DFT results

DD-RSH-CAM run on alpha-CO finished: optical absorption threshold at 10 per micron = 12.91 eV, spectral reflectance at 589 nm = 1.548 %, index of refraction at 589 nm = 1.284, k (589 nm) = 0.000, index of refraction at 193 nm = 1.316, k (193 nm) = 0.000; vs observed: CO (P213): refractive index 1.3 (film, at 632.8 nm, 20 K, laser interferometry)